ZnV2O6 (C2/m): theory against experiment

Direct gap. Calculations give 4.14 eV with HSEsol and 4.15 eV with HSE06. Measurements give 2.6 eV (smallest direct gap, powder, diffuse reflectance).

Band gap. Calculations give 4.14 eV with HSEsol, 5.65 eV with DD-RSH-CAM with spin-orbit coupling and 4.15 eV with HSE06. In the lab it is 2.09 eV (powder, diffuse reflectance).